Within DFT-LDA, In₃AsSb₂ in I4̄m2 is found to have a volume of 31.6 Å³ per atom.
Within DFT (PBE), a free-standing 2D crystal of PbS is found to have a mean in-plane Young's modulus of the sheet of 19.16 N/m.
Within PBE+D3, Zn₅Mg₃S₄Se₄ in Pm (uniaxially strained by +0.75% along [010]) is found to have an electron effective mass of 0.16 electron masses.
Within DFT (PBE), Ni₂Ru₂SiGe in P3m1 is found to have a formation energy of -0.28 eV per atom.
PbSnS₂ in Imma was studied in DFT (PBE), where its formation energy equals -0.54 eV per atom.
Within DFT (PBEsol), Cd₆S₃SeTe₂ in P3m1 (biaxial ε∥ = +1%, (112̄0) plane) is found to have an energy relative to the unstrained cell of 1.121 meV/atom and a mean in-plane stress, positive in tension of 0.677 GPa.
Within DFT (PBE), K₂BrI in P4/mmm (shear strain of +2.25% between the [100] and [001] directions) is found to have a mean distance to the nearest neighbour of 3.575 Å, a shortest distance from I to its first shell of neighbours of 3.681 Å and a longest distance from I to its first shell of neighbours of 3.707 Å.
In₂GeSiO₇ in Cm (biaxial ε∥ = -1.5%, (001) plane) was studied in DFT (PBE), where its volume equals 12.7 Å³ per atom.
ReMoSe₄ in P6̄m2 was studied in r2SCAN meta-GGA (remark: doubtful), where its density of states within about 0.2 eV of the Fermi level equals 0.368 states/eV per atom and its largest spin moment on one atom equals 0.796 μB.
NbCo2Ni in Pmm2 was studied in PET-OMat-S (machine-learned potential), where its volume equals 12.5 Å³ per atom.
Within DFT-LDA, Ca4Mg7Zn in Amm2 (+2% biaxial strain in the (001) plane) (remark: doubtful) is found to have an energy relative to the unstrained cell of 5.119 meV/atom.
Within r2SCAN meta-GGA, CSiO4 in F-43m is found to have a bulk modulus of 192 GPa.
Within DFT-LDA, AlN (at the lattice parameters of GaN) (remark: without LO-TO splitting) is found to have a highest zone-center phonon of 669 cm⁻¹. When AlN (F-43m) is measured, the highest zone-centre phonon is 646 cm⁻¹ (film, infrared spectroscopic ellipsometry).
Within DFT (PBEsol), VTeF2 in P4/mmm (on the lattice of TaTeF2) is found to have a mean distance to the nearest neighbour of 2.186 Å and a mean distance from the V site to its 4 nearest neighbours of 2.024 Å.
In₂PAs in P3m1 was studied in DFT (PBEsol), where its volume equals 26.8 Å³ per atom.
Al₂GaP₃ in I4̄m2 (+2% biaxial (100) strain at constant perpendicular cell length) was studied in DFT (PBEsol), where its lowest optical phonon at the zone centre (negative if imaginary) equals 106.7 cm⁻¹, its mean electronic relative permittivity equals 9.204 and its long-wavelength refractive index (mean over directions) equals 3.034.
Ir₅La in P6/mmm (at the lattice parameters of LaCu₅) was studied in r2SCAN meta-GGA, where its density of states within about 0.2 eV of the Fermi level equals 1.039 states/eV per atom.
Mg2ZnO3 in P3m1 (+1.6% biaxial strain in the (0001) plane, other dimensions held) was studied in DFT-LDA, where its mean distance to the nearest neighbour equals 1.975 Å, its shortest distance from O to its first shell of neighbours equals 1.966 Å and its longest distance from O to its first shell of neighbours equals 1.993 Å.
rock salt ZrN (+3% biaxial (001) strain at constant perpendicular cell length) was studied in PET-MAD-S 1.6 (machine-learned potential) (remark: without LO-TO splitting), where its highest zone-center phonon equals 470 cm⁻¹.
NbTa₃Ti₂N₆ in P6̄m2 was studied in SevenNet-l3i5 (machine-learned potential) (remark: without LO-TO splitting), where its highest zone-center phonon equals 615 cm⁻¹.
Within GFN1-xTB (tight binding), MoWS₃Se in P3m1 (biaxial ε∥ = -0.5%, (0001) plane) (remark: doubtful: it relaxed to a cell whose proportions differ from the given one's by over 8%) is found to have a volume of 17.6 Å³ per atom.
Within DFT (PBE), B2 AlCo in Pm3̄m is found to have a volume of 11.7 Å³ per atom.
Within DFT (PBEsol), NiFe₄ in C2/m is found to have a density of states at the Fermi level of 0.883 states/eV per atom, a spin polarisation near the Fermi level of -25.50 % and a largest spin moment on one atom of 2.474 μB.
Sn₃Ge₃N₈ in Pm was studied in DFT-LDA (remark: doubtful), where its hole mass (harmonic mean over directions) equals 2.371 m_e.
Ga₂BAs₃ in P3m1 was studied in DFT (PBE) (remark: without LO-TO splitting), where its highest zone-center phonon equals 607 cm⁻¹.
SnGe₄ in R3m was studied in MACE-MPA-0 (machine-learned potential) (remark: without LO-TO splitting), where its highest zone-center phonon equals 252 cm⁻¹.
Within r2SCAN meta-GGA, Ir₃LaSi₂ in P6/mmm (biaxial ε∥ = -3%, (0001) plane) is found to have a volume of 16.1 Å³ per atom.
Ga₄Fe in Im3̄m was studied in PET-OMat-S (machine-learned potential), where its bulk modulus equals 88 GPa.
Within PET-OMat-S (machine-learned potential), Pb₄C₃Ge in P4̄m2 (under 2 GPa) is found to have a volume of 21.8 Å³ per atom.
Within DFT (PBE), TiZr₂HfO₈ in Cm is found to have a volume of 13.8 Å³ per atom.
Within DFT (PBEsol), GaSc2AlN4 in I4/mmm (at 6 GPa) is found to have a calculated band gap of 0.41 eV.
Within Tersoff (force field), 4H-SiC in P63mc (started as P63mc (form 1)) is found to have a volume of 9.8 Å³ per atom. Measurements on SiC (R3m) find a volume of 10.33 Å³/atom (diffraction).